compound & symmetry & case & theory & remark & result & measured \\
\hline
Nb$_2$SnBaO$_6$ & No. 123 & - & PBEsol & - & electronic DOS in a window of about ±0.2 eV centered on the Fermi energy 0.307 states/eV per atom & - \\
Ge$_3$Si & No. 115 & under uniaxial strain of +2% in the [001] direction & GFN1-xTB (tight binding) & doubtful: the gap is so narrow that the bands may be crossed or inverted & calculated E$_{gap}$ 0.11 eV & - \\
MoSeTe & P63mc & - & rVV10 & - & electron band mass 0.58 m0 & - \\
tetragonal YOCl & - & - & PBE & - & volume 17.2 Å³ per atom & volume = 16.75 Å³/atom (diffraction) \\
Zn$_4$S$_3$O & No. 8 & - & PBE+D3(BJ) & - & electron band mass 0.17 m0 & - \\
NdLaO$_3$ & No. 156 & - & PBEsol0 & - & net magnetization 0.60 μ_B/atom & - \\
Re$_7$Ta$_3$ & No. 156 & - & AM05 & - & calculated E$_{gap}$ 0.00 eV & - \\
NiPdPt$_2$Si$_4$ & No. 6 & (001) in-plane biaxial strain of +2% & PBEsol & - & maximum distance from Si to its first-shell neighbors 2.764 angstrom; out-of-plane strain ε$_⊥$ for the (001) orientation -1.960 % & - \\